Simulation summary

At the PBEsol level, Pd2Cd [C2/m] (on the lattice of Pd2In) shows a calculated bandgap energy of 0.0 eV.

According to HSE06, monoclinic Ba₃Sr₂PbO₆ [C2] (in the unit cell of Ba₃Sr₂CaO₆) has a calculated bandgap energy of 3.4 eV.

At the PBEsol+DMFT level, cubic Rb₂AgRuF₆ [Fm3̄m] shows a calculated bandgap energy of 1.5 eV.

When unstrained CoGe (P213) is measured, the band gap is 0 eV (metallic, no gap). At the sX-LDA level, B20 CoGe [P2₁3] (biaxial ε∥ = -3.6%, (001) plane) shows a calculated bandgap energy of 0.0 eV.

According to PBEsol, tetragonal Li₂BaSiO₄ [I4̄2m] has a calculated bandgap energy of 4.7 eV.

At the r2SCAN+SOC level, cubic NaAu₃HfTe₄ [P4̄3m] shows a calculated bandgap energy of 0.8 eV.

Measurements on TaV2 (Fd-3m) find a band gap of 0 eV (C-15, a metal, no gap). At the HSEsol level, C15 TaV2 [Fd-3m] shows a calculated bandgap energy of 0.0 eV.

At the HSE06 level, orthorhombic IrCoRhAl₄ [Amm2] (biaxial ε∥ = +2%, (001) plane) shows a calculated bandgap energy of 0.0 eV.

According to v2-sregTM, NiAgSn2 [P21/m] has a calculated bandgap energy of 0.0 eV.

According to GLLB-SC, GaO [P41212] has a calculated bandgap energy of 5.8 eV.

At the HSE06 level, tetragonal SnTe₃ [P4/nmm] shows a calculated bandgap energy of 0.0 eV.

Experimentally, Ga0.5In0.5As (alloy) has a band gap of 0.8 eV (polycrystal, 100 K, direct, n = 5e16 to 2.5e18 cm-3, photoconductivity). According to HSE12s, trigonal InGaAs₂ [P3m1] has a calculated bandgap energy of 0.5 eV.

At the HSE06 level, W2MnPd9 [P4/mmm] shows a calculated bandgap energy of 0.0 eV.

According to SCAN, Nb3WAl2C2 [P3m1] has a calculated bandgap energy of 0.0 eV.

According to PBE0, orthorhombic Cs₄Ca₄AsPSb₂ [Aem2] (at p = 3 GPa) has a calculated bandgap energy of 3.1 eV.

According to r2SCAN+rVV10, orthorhombic CsNaMgPb [Ama2] (-0.75% [001] uniaxial strain) has a calculated bandgap energy of 0.0 eV.

According to r2SCAN, Nb2MnPt9 [P4/mmm] has a calculated bandgap energy of 0.0 eV.

According to HSE06, tetragonal Sc₅GaTe₄ [I4/m] has a calculated bandgap energy of 0.0 eV.

At the HSE06@PBE level, orthorhombic RbTaF₆ [Cmme] (at p = 2.5 GPa) shows a calculated bandgap energy of 6.9 eV.

According to HSE06, monoclinic Fe₂Co₃Mn₄ [C2/m] has a calculated bandgap energy of 0.0 eV.

At the GW (G0W0 from r2SCAN) level, tetragonal Pb₆CdTe₇ [I4/mmm] shows a calculated bandgap energy of 1.0 eV.

According to MN15-L, tetragonal Ag₅Li₃ [P4/mmm] (at p = 6 GPa) has a calculated bandgap energy of 0.0 eV.

According to r2SCAN+SOC, hexagonal Sc₃Ir₂Hg₃ [P6̄2m] has a calculated bandgap energy of 0.0 eV.

According to HSE06+D3, C2H6Cl5SeTa [Cmc21] has a calculated bandgap energy of 3.3 eV.